| Crystal | Space group | System | Functional | Remark | Highest-frequency Γ mode without LO–TO splitting [1/cm] | measured |
|---|---|---|---|---|---|---|
| Ti2CrN3 | #12 | - | PET-OMat-S (machine-learned potential) | without LO-TO splitting | 600 | - |
| wurtzite AlN | P63mc | - | MACE-MPA-0 (machine-learned potential) | without LO-TO splitting | 722 | AlN (F-43m): highest zone-centre phonon 646 cm⁻¹ (film, infrared spectroscopic ellipsometry) |
| MoS2 | - | two-dimensional crystal, in-plane uniaxial ε = +0.5%, ⊥ shortest lattice translation | REBO (force field) | without LO-TO splitting | 502 | - |
| LaLuO3 | #156 | +1.5% (0001) biaxial strain | GGA-PBEsol | without LO-TO splitting | 530 | - |
| MoRe3S4Te4 | #160 | - | SevenNet-l3i5 (machine-learned potential) | without LO-TO splitting | 411 | - |
| YGa2N3 | Cmcm | on the lattice of YSc2N3 | MACE-MPA-0 (machine-learned potential) | without LO-TO splitting | 616 | - |
| Sn2Si2CGe3 | #160 | - | PET-OMat-S (machine-learned potential) | without LO-TO splitting | 534 | - |
| Cu2CdSnTe4 | I-42m | - | PET-OMat-S+D3(BJ) (machine-learned potential) | without LO-TO splitting | 190 | highest zone-centre phonon 196 cm⁻¹ (powder, Raman) |
| InTe | - | two-dimensional crystal | GGA-PBE | without LO-TO splitting | 196 | - |
| In3GaSe3S | #156 | -3% (0001) biaxial strain | r²SCAN+rVV10 | without LO-TO splitting | 303 | - |
| Ta3Mo4 | #12 | - | PET-OMAD-S (machine-learned potential) | without LO-TO splitting | 263 | - |
| NbTa3O8 | C2/m | - | GGA-PBEsol | without LO-TO splitting | 693 | - |